Calculated properties

Experimentally, MoWS2Se2 (alloy, P63/mmc) has an optical gap of 1.74 eV (nanostructure, UV-Vis absorbance).
Task: estimate the rev-vdW-DF2 result for a free-standing 2D crystal of MoWS2Se2 [Pm, No. 6] (number of layers: 2).
Answer: calculated energy gap 0.95 eV

Task: estimate the PBE result for AlCuTi2 [Pmmm, No. 47] (remark: without LO-TO splitting).
Answer: highest phonon wavenumber at q = 0 (without LO–TO splitting) 332 1/cm

As measured, bulk TaNO (P21/c) has a smallest direct gap of 2.67 eV (powder, optical).
Q: What does PBEsol give for the (001) surface of beta-TaNO [P21/c] (7.7 Å film)?
A: The calculated E_g (direct) is 1.844 eV.

Q: What does PBEsol give for FeCrO3 [R32, No. 155]?
A: The lattice constant a is 4.933 Å and the length of lattice vector c is 13.49 Å.

Task: estimate the PBEsol result for AlGaIn3Y3N8 [C222, No. 21] (remark: doubtful: the cell and its end members may not have kept one structure).
Answer: enthalpy of mixing ΔH_mix from the C222 end members Y3In4AlN8 and Y3Ga4AlN8 24.48 meV/atom

Q: What does PBEsol give for the (11-20) surface of WMoN2 [P-6m2] (8.5 Å film)?
A: The workfunction is 4.48 eV.

Q: What does PBEsol give for the (11-20) surface of YInTeSe [R3m] (8.4 Å film)?
A: The electron affinity χ is 3.33 eV.

Task: estimate the LDA result for Y2C2IBr [Cm, No. 8] (remark: doubtful: it includes the strain energy of another functional's geometry).
Answer: ΔE_f -1.21 eV/atom